First-principles data

Task: estimate the PBEsol result for ZnHfP2 [R3m, No. 160] (at 2 gigapascals).
Answer: V/N 21.4 Å3/atom

Q: What does PET-OMAD-S (machine-learned potential) give for GeSi13 [R3m, No. 160] (+1% equibiaxial strain in (0001))?
A: The V/N is 20.5 Å3/atom.

Task: estimate the SevenNet-0 (machine-learned potential) result for Zn3S2Se [P3m1, No. 156] (at 3 gigapascals).
Answer: V/N 20.5 Å3/atom

Q: What does Stillinger-Weber (force field) give for CdZn3SeTe3 [P3m1] (at 4.5 GPa)?
A: The V/N is 26.2 Å3/atom.

Task: estimate the MACE-MPA-0 (machine-learned potential) result for Mn2FeCo3Ni6 [Pmm2, No. 25].
Answer: V/N 11.3 Å3/atom

Task: estimate the PBE+U result for Eu5ZrSn4O15 [R-3m].
Answer: V/N 14.0 Å3/atom

Q: What does PET-OMat-S (machine-learned potential) give for RuSbAs [Pmn21, No. 31] (-2% equibiaxial strain in (010))?
A: The V/N is 18.9 Å3/atom.

Task: estimate the LDA result for TiTaSi4 [Pmma, No. 51].
Answer: V/N 14.1 Å3/atom

Q: What does PBE+U give for Rb3MnCo2F9 [P63/mmc, No. 194]?
A: The V/N is 15.8 Å3/atom.

Task: estimate the LDA result for ScInAl2N4 [I-4, No. 82] (+2% equibiaxial strain in (001)).
Answer: V/N 12.3 Å3/atom

Task: estimate the PET-OMat-S+D3(BJ) (machine-learned potential) result for In2SeS [R3m, No. 160].
Answer: V/N 27.8 Å3/atom

Task: estimate the r²SCAN+D3(BJ) result for zinc-blende aluminum phosphide [F-43m, No. 216] (-3% uniaxial deformation along [110]).
Answer: V/N 20.0 Å3/atom

Task: estimate the PET-OMat-S (machine-learned potential) result for Ca2SbBr [P-6m2, No. 187].
Answer: V/N 38.2 Å3/atom

Q: What does SevenNet-0 (machine-learned potential) give for LuRu3C [Pm-3m, No. 221] (+1.2% equibiaxial strain in (110))?
A: The V/N is 14.3 Å3/atom.

Task: estimate the PBEsol result for Lu2Si2O7 [Fd-3m] (+0.5% uniaxial strain along [110]).
Answer: V/N 9.8 Å3/atom
As measured, unstrained Lu2Si2O7 (C2/m) has a volume of 12.51 Å³/atom (293 K, diffraction).

Q: What does SevenNet-0 (machine-learned potential) give for GeSiCSn [P3m1] (at 4 GPa) (remark: doubtful: it relaxed to a cell whose proportions differ from the given one's by over 8%)?
A: The V/N is 17.5 Å3/atom.

Q: What does PBE give for cobalt triphosphide skutterudite (-0.75% equibiaxial strain in (111))?
A: The V/N is 14.2 Å3/atom.
In the lab, unstrained CoP3 (Im-3) shows a volume of 14.33 Å³/atom (diffraction).

Q: What does PBEsol give for Al3GaSb4 [P-43m, No. 215] (+2% equibiaxial strain in (001))?
A: The V/N is 29.6 Å3/atom.

Task: estimate the SevenNet-0 (machine-learned potential) result for rock-salt calcium selenide [Fm-3m, No. 225].
Answer: V/N 26.5 Å3/atom

Q: What does PBEsol give for InScN2 [P3m1, No. 156]?
A: The V/N is 14.6 Å3/atom.

Q: What does PBE give for Zn5HgS3Te3 [P3m1, No. 156]?
A: The V/N is 25.8 Å3/atom.

Task: estimate the LDA result for NbWCN [Fdd2, No. 43].
Answer: V/N 10.3 Å3/atom

Task: estimate the EAM (force field) result for α-tantalum.
Answer: V/N 18.0 Å3/atom
Experimentally, it has a volume of 18.06 Å³/atom (diffraction).

Task: estimate the PW91 result for LiZrPt2 [Fm-3m, No. 225] (at 2 gigapascals).
Answer: V/N 16.4 Å3/atom